| compound | space group | case | functional | remark | result | lab value |
|---|---|---|---|---|---|---|
| Mg2V2O7 | P-1 | +1.6% uniaxial strain along [100] | r2SCAN | - | a-axis lattice constant 5.010 Å; unit-cell parameter b 5.383 Å; cell length c 10.53 Å; ρ 3.272 g cm⁻³; mean nearest-neighbour distance 1.759 Å; shortest Mg–X distance (X in the first shell) 1.988 Å | Mg2V2O7 (P-1): a = 4.928, b = 5.416, c = 10.67 Å (powder X-ray diffraction, on the paper's own axes); unstrained Mg2V2O7 (triclinic, P-1): density = 3.1 g/cm³ (observed density) |
| BiAlO$_{2}$S | P4mm | - | BEEF-vdW | - | average electron effective mass 0.41 m₀ | - |
| ZrTe$_{2}$ | R$\bar{3}$m | +1.2% uniaxial strain parallel to [11$\bar{2}$0] | r2SCAN+rVV10 | - | density of states within about 0.2 eV of the Fermi energy 0.203 states/eV per atom; mean magnitude of the group velocity on the Fermi surface 4.246 10⁵ m/s | - |
| Rb2Ga2SiGe | No. 187 | - | MACE-MPA-0 (machine-learned potential) | without LO-TO splitting | highest optical phonon frequency at Γ 289 cm^-1 | - |